Simulation summary

When Ge substituting for P (next to 1 Al, 1 Ga and 2 In) in In3Ga3Al2P8 (Pmm2) (1 in 16) is calculated with HSE06 hybrid DFT, the theoretical largest Eg near the Fermi energy is 1.363 eV and the theoretical HOMO-LUMO energy gap ΔEHL is 0.000 eV. When the (100) surface of MgIrP (Pnma) (6.4 Å film) is calculated with HSE06 hybrid DFT, the E_vac − EF is 4.3 eV. When Ba2LaTaO6 (C2/m) is calculated with SCAN (remark: doubtful: it includes the strain energy of another functional's geometry), the E_f is -3.4 eV/atom. We ran r2SCAN meta-GGA on Mg2PbSnTe4 (P2/m) and found that its E_f is -0.7 eV/atom. When a neutral Te-on-Hg antisite defect in ordered Hg0.2Zn0.8S0.4Te0.6 (R3m) (40-atom cell, from the pure elements) is calculated with r2SCAN+D4, the defect formation energy is 1.9 eV. We ran r2SCAN+SOC on a (010)-oriented surface of TlCdSb (Pnma) (4.9 Å film) and found that its EA is 3.7 eV. We ran HSE06 hybrid DFT on a (110)-oriented surface of Ti5Ru4Al (P4/mmm) (6.5 Å film) and found that its theoretical energy gap is 0.0 eV. We ran r2SCAN meta-GGA on In at the Pt position in fluorite-type PtSn2 (1 in 8) (remark: doubtful) and found that its substitution energy E_sub is 2.6 eV. When a neutral Si vacancy in MgZnSiO4 (Pmc21) (28-atom cell, from the pure elements) is calculated with DFT-LDA (remark: doubtful: it includes the strain energy of another functional's geometry), the defect formation energy is 14.4 eV. We ran HISS on the (11-20) surface of SrAuAs (P63/mmc) (4.5 Å film) and found that its ionization energy is 4.2 eV. When Ni2Si (Pmmn) is calculated with HSE06 hybrid DFT, the near-Fermi-level density of states (DOS, window half-width ≈ 0.4 eV) is 0.242 states/eV per atom. We ran HSE06 hybrid DFT on a neutral O vacancy in Ba4NiO6 (R-3c) (44-atom cell) and found that its mean outward NN displacement Δr around the defect is 0.131 Å and its displacement d_max of the most displaced host atom is 1.530 Å. We ran mBEEF on a (100)-oriented surface of In2GaPSb2 (I-4m2) (6.6 Å film) (remark: doubtful: it includes the strain energy of another functional's geometry) and found that its γ_surf is 0.5 J m-2. We ran GGA-PBEsol on a neutral N vacancy (site 3 of 8) in Ti3Mo4RuN8 (Cm) (32-atom cell) and found that its near-Fermi-level density of states (DOS, window half-width ≈ 0.4 eV) is 0.420 states/eV per atom. When Hf4CuZn (P4/mcc) is calculated with HSE06 hybrid DFT, the near-Fermi-level density of states (DOS, window half-width ≈ 0.4 eV) is 0.824 states/eV per atom. When Ta at the Sc position (4-fold site) in Sc5Co2Te (Fmmm) (1 in 20) is calculated with r2SCAN+SOC (remark: doubtful: it includes the strain energy of another functional's geometry), the substitution energy E_sub is 0.2 eV. We ran HSE06 hybrid DFT on a free-standing 2D crystal of MnGeS4 (C2/m) (1 layer) and found that its ionization energy is 6.6 eV. We ran HSE06 hybrid DFT on a neutral Ge-on-Rh antisite defect in SrRhGe3 (I4mm) (25-atom cell, from the pure elements) (remark: doubtful: it includes the strain energy of another functional's geometry) and found that its defect formation energy is 2.1 eV. When Fe at the Co position (site 6 of 6) in Co3Pd2 (P3m1) (5.56% Fe) is calculated with GGA-PBEsol, the near-Fermi-level density of states (DOS, window half-width ≈ 0.4 eV) is 0.966 states/eV per atom, the spin polarization around the Fermi energy is -58.89 %, the total spin moment per cell is 36.39 Bohr magnetons and the highest spin moment of any atom is 2.962 Bohr magnetons. We ran HSE06 hybrid DFT on Ag substituting for Ca in BaCa2MgSi2O8 (P-3) (1 in 6) (remark: doubtful: it includes the strain energy of another functional's geometry) and found that its substitution energy E_sub is 8.0 eV. We ran HSE06 hybrid DFT on a (11-20)-oriented surface of Pb4SnS5 (R-3m) (6.2 Å film) and found that its theoretical energy gap is 0.7 eV. In experiments on bulk Pb0.8Sn0.2S (alloy, Pnma), the band gap is 1.22 eV (295 K, diffuse reflectance). When W substituting for Zr in HfZr2TiSi8 (Amm2) (1 in 8) is calculated with GGA-PBEsol, the near-Fermi-level density of states (DOS, window half-width ≈ 0.4 eV) is 0.325 states/eV per atom. We ran r2SCAN meta-GGA on vanadium at the Ta position (site 1 of 2) in HfTa3C4 (I4/mmm) (1 in 12) and found that its substitution energy E_sub is 0.7 eV. When NbWMo2Si8 (I4/mmm) is calculated with HSE06 hybrid DFT, the near-Fermi-level density of states (DOS, window half-width ≈ 0.4 eV) is 0.183 states/eV per atom.